DFT results

In₆GaAlN₈ in No. 8, V_In⁰ (site 6 of 6), 32-atom supercell by B3PW91 (remark: doubtful) → theoretical max. energy gap near E_F 0.974 eV, theoretical energy of the lowest unoccupied state relative to the highest occupied state 0.974 eV
Cs2RbInI4 in P2/m, neutral In vacancy, 32-atom cell by r2SCAN → theoretical max. energy gap near E_F 3.068 eV, theoretical energy of the lowest unoccupied state relative to the highest occupied state 0.000 eV
MgCd₃Se₄ in No. 156, S_Se (site 1 of 4), 1 out of 16 by HSE06 → theoretical max. energy gap near E_F 1.926 eV, theoretical energy of the lowest unoccupied state relative to the highest occupied state 1.926 eV
InGaPSb in No. 24 by HISS → theoretical max. energy gap near E_F 1.471 eV, theoretical energy of the lowest unoccupied state relative to the highest occupied state 1.471 eV
ScGaN₂ in No. 166, Ga_Sc⁰, 28-atom supercell by HSE06 → theoretical max. energy gap near E_F 2.958 eV, theoretical energy of the lowest unoccupied state relative to the highest occupied state 2.958 eV
Ag₂In₂GeSe₆ in No. 9 by r2SCAN0 → theoretical max. energy gap near E_F 2.320 eV, theoretical energy of the lowest unoccupied state relative to the highest occupied state 2.320 eV [measured: optical gap = 1.59 eV (single crystal, 200 K)]
CaIrO3-type MgGeO₃, Sn_Mg, 1 out of 6 by DSH → theoretical max. energy gap near E_F 2.780 eV, theoretical energy of the lowest unoccupied state relative to the highest occupied state 2.735 eV [measured: undoped MgGeO3 (Pbca): optical gap = 5.68 eV (polycrystal, 295 K, diffuse reflectance)]
Ruddlesden-Popper Ba₂SnO₄ by DSH+SOC → theoretical max. energy gap near E_F 5.755 eV, theoretical energy of the lowest unoccupied state relative to the highest occupied state 5.755 eV
ZnGa₂SiAs₄ in No. 121, Cd_Ga, 1 out of 10 by r2SCAN → theoretical max. energy gap near E_F 1.230 eV, theoretical energy of the lowest unoccupied state relative to the highest occupied state 0.000 eV
W₂Se₃Te in No. 25 by B3PW91 → theoretical max. energy gap near E_F 1.843 eV, theoretical energy of the lowest unoccupied state relative to the highest occupied state 1.843 eV
MgCd₆Te₇ in No. 8, Sb_Cd (site 3 of 3), 1 out of 12 by PBEsol (remark: doubtful: it relaxed to a cell whose proportions differ from the given one's by over 8%) → theoretical max. energy gap near E_F 0.381 eV, theoretical energy of the lowest unoccupied state relative to the highest occupied state 0.285 eV
Mg3Zn4Se7 in R3m, Al substituting for Zn (site 3 of 4), 25% Al by r2SCAN+rVV10 → theoretical max. energy gap near E_F 1.639 eV, theoretical energy of the lowest unoccupied state relative to the highest occupied state 0.000 eV
Bi₂OS₂, ultrathin sheet by r2SCAN → theoretical max. energy gap near E_F 2.306 eV, theoretical energy of the lowest unoccupied state relative to the highest occupied state 2.306 eV
In₂CrAlO₆ in No. 146 by HISS → theoretical max. energy gap near E_F 4.916 eV, theoretical energy of the lowest unoccupied state relative to the highest occupied state 4.916 eV, maximum local spin moment 2.610 Bohr magnetons
YScN₂ in No. 25, C_N (site 6 of 8), 1 out of 16 by HSE06 (remark: doubtful: a hybrid seldom loses a moment, so this one has probably kept a false state from its start) → theoretical max. energy gap near E_F 0.231 eV, theoretical energy of the lowest unoccupied state relative to the highest occupied state 0.000 eV, net spin magnetization integrated over the cell 0.000 Bohr magnetons, maximum local spin moment 0.000 Bohr magnetons
MgCd2HgTe4 in Amm2, neutral Te vacancy (next to 2 Cd and 2 Hg), 32-atom cell by PBEsol → theoretical max. energy gap near E_F 1.070 eV, theoretical energy of the lowest unoccupied state relative to the highest occupied state 1.070 eV
Cd₆Zn₂S₂AsSe₅ in No. 6, two solute atoms near each other by HSE06 (remark: doubtful: the cells may be in different spin or electronic states, so their differences needn't come from the stated change) → theoretical max. energy gap near E_F 0.416 eV
CsKZnSn in No. 11, Snᵢ⁰, 32-atom supercell by HISS → theoretical max. energy gap near E_F 0.603 eV, theoretical energy of the lowest unoccupied state relative to the highest occupied state 0.603 eV
Li₂SrSe₂ in No. 164, V_Sr⁰, 30-atom supercell by PBEsol0 → theoretical max. energy gap near E_F 3.512 eV, theoretical energy of the lowest unoccupied state relative to the highest occupied state 0.000 eV
GdBiO₃ in No. 8, V_O⁰ (site 4 of 4), 30-atom supercell by r2SCAN → theoretical max. energy gap near E_F 1.800 eV, theoretical energy of the lowest unoccupied state relative to the highest occupied state 1.240 eV [measured: undoped GdBiO3 (fluorite-type cubic, Fm-3m): band gap = 2.25 eV (powder, UV-Vis diffuse reflectance)]
CaH₂O₂ in No. 14, V_O⁰ (5-fold site), 40-atom supercell by Hartree-Fock → theoretical max. energy gap near E_F 13.21 eV, theoretical energy of the lowest unoccupied state relative to the highest occupied state 13.21 eV
MgZn₇S₇Te in No. 1 by HSE06 → theoretical max. energy gap near E_F 2.063 eV, theoretical energy of the lowest unoccupied state relative to the highest occupied state 2.063 eV
LaTl2BiSe4 in P2/m by LDA → theoretical max. energy gap near E_F 0.320 eV, theoretical energy of the lowest unoccupied state relative to the highest occupied state 0.320 eV
RbCdZrF7 in Cmcm, Cs substituting for Rb, 1 in 4 by GW (G0W0 from r2SCAN) → theoretical max. energy gap near E_F 8.731 eV, theoretical energy of the lowest unoccupied state relative to the highest occupied state 8.731 eV